Calculated properties

We ran PET-OMat-S (machine-learned potential) on Hf4Nb2C3N3 (Pm) and found that its formation energy per atom is -1.29 eV/atom.
We ran DFT-LDA on HfPtSe4 (P-3m1) and found that its formation energy per atom is -0.86 eV/atom.
When chalcopyrite BeSiAs2 is calculated with LAK (remark: doubtful: it includes the strain energy of another functional's geometry), the formation energy per atom is -0.25 eV/atom.
When CrGeTe2 (Pnnm, No. 58) is calculated with DFT-LDA, the formation energy per atom is 0.14 eV/atom.
We ran r2SCAN+D3(BJ)-ATM on a freestanding sheet of GeSiP2 (Cm, No. 8) (1-layer-thick film) and found that its formation energy per atom is -0.03 eV/atom.
When TaMoN2 (tantalum molybdenum nitride) (P-6, No. 174) is calculated with revPBE (remark: doubtful: it includes the strain energy of another functional's geometry), the formation energy per atom is -0.49 eV/atom.
When Pt3PdSi4 (platinum palladium silicide) (Pmc21, No. 26) is calculated with DFT (PBEsol), the formation energy per atom is -0.67 eV/atom.
When Al3GaZn5MgO12 (Cm, No. 8) is calculated with r2SCAN+D3(BJ)-ATM (remark: doubtful: it includes the strain energy of another functional's geometry), the formation energy per atom is -2.30 eV/atom.
We ran r2SCAN+rVV10 on α-quartz BeF2 (P3121, No. 152) (remark: doubtful: it includes the strain energy of another functional's geometry) and found that its formation energy per atom is -3.53 eV/atom. Experimentally, it has a formation enthalpy of -1027 kJ/mol, or -3.547 eV/atom (298 K, Kubaschewski thermochemical tables).
We ran RPBE on FeCu intermetallic (P4/mmm, No. 123) (remark: doubtful: it includes the strain energy of another functional's geometry) and found that its formation energy per atom is 0.20 eV/atom. In experiments on FeCu (alloy, Fm-3m), the formation enthalpy is 25.99 kJ/mol, or 0.1347 eV/atom (DSC heat of decomposition into Fe and Cu).
When Hg3Zn5S8 (Pm) is calculated with DFT-LDA, the formation energy per atom is -0.62 eV/atom.
When Al2In3ScY2N8 (Pm, No. 6) is calculated with DFT (PBEsol), the formation energy per atom is -0.89 eV/atom.
We ran revTPSS on ZnCdMg2TeSO2 (Pm, No. 6) (remark: doubtful: this method may have relaxed the cell to another structure than the given one) and found that its formation energy per atom is -1.25 eV/atom.
We ran SevenNet-0+D3(BJ) (machine-learned potential) on MgZn4O5 (magnesium zinc oxide) (R3m, No. 160) and found that its formation energy per atom is -1.73 eV/atom.
We ran DFT (PBE) on TaNbAsP (Imm2) (remark: doubtful: it includes the strain energy of another functional's geometry) and found that its formation energy per atom is -0.79 eV/atom.
We ran r2SCAN meta-GGA on In6P5As (C222) (remark: doubtful: it includes the strain energy of another functional's geometry) and found that its formation energy per atom is -0.37 eV/atom.